Computed values

formula, symmetry, case, method, result, experiment
As3Au4PSr4, Imm2, -0.5% (001) biaxial strain, HSE06 hybrid DFT, lattice constant a 6.130 Å; lattice constant b 12.97 Å; lattice constant c 7.855 Å; density 7.414 g/cm³; mean distance to the nearest neighbour 2.686 Å; shortest distance from As to its first shell of neighbours 2.493 Å, -
AgGaS2, P3m1, -, r2SCAN meta-GGA, lattice constant a 3.569 Å; lattice constant c 6.846 Å; density 5.315 g/cm³; mean distance to the nearest neighbour 2.444 Å; shortest distance from Ag to another atom 2.426 Å, AgGaS2 (I-42d): density 4.58 g/cm³
MgS2SeZn2, P3m1, -1% (0001) biaxial strain, DFT (PBEsol), lattice constant a 3.880 Å; lattice constant c 9.711 Å; density 3.910 g/cm³; mean distance to the nearest neighbour 2.348 Å; shortest distance from Se to its first shell of neighbours 2.416 Å; longest distance from Se to its first shell of neighbours 2.572 Å, -
AlPtSr2, R3m, -2% [11-20] uniaxial strain, r2SCAN meta-GGA, lattice constant a 4.364 Å; lattice constant c 25.19 Å; density 4.853 g/cm³; mean distance to the nearest neighbour 2.887 Å; shortest distance from Al to its first shell of neighbours 2.489 Å; longest distance from Al to its first shell of neighbours 2.514 Å, -
In2Ga2PAs3, Pmm2, -, r2SCAN meta-GGA, lattice constant a 4.107 Å; lattice constant b 4.120 Å; lattice constant c 11.74 Å; density 5.220 g/cm³; mean distance to the nearest neighbour 2.487 Å, -
Ba2ErO6P, Fm-3m, -, DFT (PBEsol), lattice constant a 7.965 Å; density 7.477 g/cm³; mean distance to the nearest neighbour 2.014 Å; shortest distance from Ba to its first shell of neighbours 2.826 Å; longest distance from Ba to its first shell of neighbours 2.826 Å, -
Cd2N2Sr, P-3m1, -, r2SCAN meta-GGA, lattice constant a 3.793 Å; lattice constant c 6.627 Å; density 6.845 g/cm³; mean distance to the nearest neighbour 2.397 Å; mean distance from Sr to its 6 nearest neighbours 2.726 Å, -
HfO6Pb2Zr, P1, -, DFT (PBEsol), lattice constant a 4.120 Å; lattice constant b 5.842 Å; lattice constant c 5.915 Å; density 9.100 g/cm³; mean distance to the nearest neighbour 2.114 Å; shortest distance from Zr to its first shell of neighbours 1.998 Å, -
Ag2CuMg, I4/mmm, -, r2SCAN meta-GGA, lattice constant a 4.059 Å; lattice constant c 7.757 Å; density 7.889 g/cm³; mean distance to the nearest neighbour 2.807 Å; shortest distance from Mg to its first shell of neighbours 2.807 Å; longest distance from Mg to its first shell of neighbours 2.870 Å, -
beta-Al2TiO5, Cmcm, -2.4% uniaxial strain along [010], r2SCAN meta-GGA, lattice constant a 3.623 Å; lattice constant b 9.123 Å; lattice constant c 9.696 Å; density 3.769 g/cm³; mean distance to the nearest neighbour 1.838 Å; shortest distance from O to its first shell of neighbours 1.806 Å, "Al2TiO5 (orthorhombic pseudobrookite type, Cmcm): a = 3.593, b = 9.431, c = 9.637 Å (powder, 300 K, Cmcm setting, time-of-flight neutron diffraction, on the paper's own axes); unstrained Al2TiO5 (orthorhombic, Cmcm): density 3.67 g/cm³ (298 K)"
AsCa2MgSb, Cmc21, -, r2SCAN meta-GGA, lattice constant a 4.407 Å; lattice constant b 16.54 Å; lattice constant c 7.670 Å; density 3.578 g/cm³; mean distance to the nearest neighbour 2.818 Å; shortest distance from Sb to its first shell of neighbours 2.890 Å, -
MgSe5Sn4, R-3m, +1% (0001) biaxial strain, r2SCAN meta-GGA, lattice constant a 4.227 Å; lattice constant c 51.09 Å; density 5.634 g/cm³; mean distance to the nearest neighbour 2.952 Å; shortest distance from Sn to its first shell of neighbours 2.998 Å; longest distance from Sn to its first shell of neighbours 3.043 Å, -